r2SCAN meta-GGA run on AlB2-type YB2 finished: atomic volume = 12 Å³ per atom; vs experimental value: volume = 12.12 Å³/atom (diffraction)
DFT (PBE) run on B3 AlP finished: a-axis lattice constant = 5.506 angstrom, density = 2.307 g/cm^3, nearest-neighbor distance averaged over all atoms = 2.384 angstrom; vs experimental value: a = 5.431 Å (cubic), density = 2.4 g/cm³ (cubic, 300 K)
PBE+U run on NaGdTiO4 [Pbcm] finished: a-axis lattice constant = 12.68 angstrom, b-axis length = 5.423 angstrom, unit-cell edge length c = 5.306 angstrom
HSE06@PBE run on zinc-blende BP, uniaxially strained by +1.5% along [111] finished: calculated smallest valence-to-conduction band gap at the same k-point = 4.027 eV; vs experimental value: BP (F-43m): smallest direct gap = 4.25 eV (film, photo- and electroreflectance)
GFN1-xTB (tight binding) run on SnSi6C7 [R3m], at a pressure of 2 GPa finished: hole eff. mass (directional harmonic avg.) = 1.226 m_e
DFT-LDA run on BN, sheet, +3% biaxial strain in its plane finished: ΔE vs. the undeformed cell = 51.04 meV per atom, average in-plane stress (tensile positive) = 9.494 N/m
DFT-LDA run on CeB6 [Pm-3m] finished: K0 = 188 GPa; vs experimental value: bulk modulus = 182 GPa (simple cubic hexaboride, 300 K, Brillouin scattering)
DFT (PBE) run on Al3PAs2 [I-4m2], uniaxially strained by -1.5% along [100] finished: frequency of the lowest Γ-point optical mode (negative values denote imaginary frequencies) = 91.25 1/cm, mean high-frequency relative permittivity = 8.970, orientationally averaged refractive index in the long-wavelength limit = 2.995
DFT (PBE) run on ordered Hf0.25Zr0.75O2 [P-4m2] finished: atomic volume = 12 Å³ per atom
r2SCAN meta-GGA run on wurtzite MgSe [P63mc] finished: K0 = 50 GPa; vs experimental value: MgSe (Fm-3m): bulk modulus = 62.8 GPa (powder, energy-dispersive X-ray diffraction under pressure)
r2SCAN meta-GGA run on Ce2SnPbO6 [R3] (remark: doubtful: this method may have relaxed the cell to another structure than the given one) finished: atomic volume = 18 Å³ per atom
MACE-MPA-0+D3(BJ) (machine-learned potential) run on B2NAs [P-4m2], (110) in-plane biaxial strain of -0.5% (remark: doubtful: it relaxed to a cell whose proportions differ from the given one's by over 8%; without LO-TO splitting) finished: highest-frequency Γ mode without LO–TO splitting = 789 1/cm